hybrid DFT (HSE06) gives Rh₃IrMo₄ in No. 139 a formation enthalpy of -0.26 eV per atom.

DFT (PBEsol) predicts that AuCrLu₂C in No. 123 (pressurized to 4 GPa) has a magnetization M of 0.43 μ_B/atom.

DFT (LDA) predicts that SnVHfS₆ in No. 146 has a theoretical band gap Eg of 0.00 eV.

SevenNet-0 (machine-learned potential) gives ordered CrTe₀.₇₅Se₁.₂₅ in No. 146 a compression modulus of 66 GPa.

DFT (PBEsol) gives CrPtS2 in R-3m a mass per unit volume of 8.964 g/cm^3, an average nearest-neighbor distance of 2.255 Å, a lattice parameter along the a axis of 2.995 Å, a unit-cell edge length c of 22.26 Å and a mean Pt-site bond distance (CN = 2) of 2.253 Å.

DFT (r2SCAN) predicts that MgCuZnCdSe4 in I-4 (at 6 GPa) has a ΔV/V of -8.248 %.

BEEF-vdW gives AuAgSc in No. 107 a compression modulus of 91 GPa.

DFT (r2SCAN) predicts that GaZn₂YMg in No. 119 (remark: without LO-TO splitting) has a highest optical phonon frequency at Γ of 275 cm-1.

HSE12s gives BeTe in F-43m (+2.4% biaxial strain in the (110) plane, other dimensions held) a theoretical band gap Eg of 2.65 eV. When unstrained BeTe (zinc blende, F-43m) is measured, the band gap is 2.8 eV (300 K, indirect, optical reflection).

PET-OMat-S (machine-learned potential) gives SnAlMg₆ in No. 123 a formation enthalpy of -0.04 eV per atom.

hybrid DFT (HSE06) predicts that Lu₃YSb₂Te₂ in No. 8 has a D(E) averaged from about 0.2 eV below to about 0.2 eV above EF of 0.357 states/eV per atom.

DFT (PBEsol) gives HgS (mercury sulfide) in No. 136 an atomic volume of 26.8 Å3/atom. When HgS (F-43m) is measured, the volume is 25.05 Å³/atom (diffraction).

DFT (r2SCAN) gives Ga2BP3 in P3m1 (-0.75% biaxial strain in the (0001) plane) an atomic volume of 17.1 Å3/atom.

PET-OMAD-S (machine-learned potential) gives MgTlSb in P4/nmm a lowest q = 0 optical phonon frequency ν_opt (minus sign if imaginary) of 41.27 cm-1.

DFT (PBEsol) gives ordered BeSnP₁.₅As₀.₅ in No. 5 ((001) plane strained biaxially by -1.2%) a lowest q = 0 optical phonon frequency ν_opt (minus sign if imaginary) of 89.27 cm-1.

DFT (r2SCAN) gives Na3LiSr2O4 in Cm (-2% biaxial strain in the (100) plane) an atomic volume of 14.2 Å3/atom.

hybrid DFT (HSE06) predicts that Al₃N₂Sb in No. 119 has a lowest q = 0 optical phonon frequency ν_opt (minus sign if imaginary) of -95.10 cm-1.

DFT (PBEsol) predicts that InY₃O in No. 221 has a mass per unit volume of 6.279 g/cm^3, an average nearest-neighbor distance of 2.555 Å, a lattice parameter along the a axis of 4.720 Å and a mean Y-site bond distance (CN = 2) of 2.360 Å.

DFT (r2SCAN) predicts that MgPd₃ in No. 139 has a D(E) averaged from about 0.2 eV below to about 0.2 eV above EF of 0.600 states/eV per atom and a mean Fermi velocity ⟨vF⟩ of 3.053 10⁵ m/s.

BEEF-vdW predicts that TiZrV2N4 in P3m1 has an atomic volume of 11.7 Å3/atom.

PET-MAD-S 1.6 (machine-learned potential) predicts that skutterudite cobalt triantimonide (pressurized to 1.5 GPa) has an average lattice thermal conductivity at room temperature of 12.44 W/m·K and an isotopically pure lattice thermal conductivity κ_pure at room temperature, averaged over x, y and z of 12.56 W/m·K. Experiment gives CoSb3 (skutterudite, Im-3) at ambient pressure a thermal conductivity of 5 W/(m K) (300 K).

DFT (r2SCAN) gives Zr3PtNi2Zn3 in P-62m a D(E) averaged from about 0.2 eV below to about 0.2 eV above EF of 0.661 states/eV per atom.

DFT (r2SCAN) predicts that Mg3CdO4 in Cmmm (at 15 GPa) (remark: without LO-TO splitting) has a highest optical phonon frequency at Γ of 658 cm-1.

OFR2 predicts that CoPt₂Ni in No. 123 (remark: doubtful: it includes the strain energy of another functional's geometry) has an energy relative to the composition-weighted average of Ni₃Co and Pt₃Co in their Pm-3m forms of -39.66 meV per atom.

PET-MAD-S 1.6 (machine-learned potential) gives Bi₃AuCu₂Sr₆ in No. 71 a formation enthalpy of -0.69 eV per atom.

rigid-ion Morse (force field) gives wurtzite ZnO in P63mc (+0.5% uniaxial strain along [1-100]) a strain energy of 0.096 meV per atom and a uniaxial stress σ (positive in tension) of 0.527 GPa.

hybrid DFT (HSE06) gives Ni₄Hf in No. 87 (lattice parameters set to TaNi₄ values) a D(E) averaged from about 0.2 eV below to about 0.2 eV above EF of 0.609 states/eV per atom.

DFT (r2SCAN) gives BaCN₂ (barium cyanamide) in No. 166 ((0001) plane strained biaxially by -0.5%) a strain energy of 0.330 meV per atom and an average in-plane normal stress (+ tensile, − compressive) of -0.358 GPa.

BEEF-vdW predicts that Al₂TiRu₃ in No. 164 has an aggregate compressional wave velocity VP of 6.544 km/s, a polycrystalline shear wave velocity of 3.610 km/s and a Debye temperature ΘD from the average sound velocity of 497.2 K.

rVV10 gives AlScZn₃S₆ in No. 160 a compression modulus of 66 GPa.

hybrid DFT (HSE06) gives Al₂NbZr₃C₂ in No. 156 a theoretical band gap Eg of 0.00 eV.

hybrid DFT (HSE06) gives ordered In₀.₄Ga₀.₄Al₀.₂P in No. 44 a formation enthalpy of -0.48 eV per atom.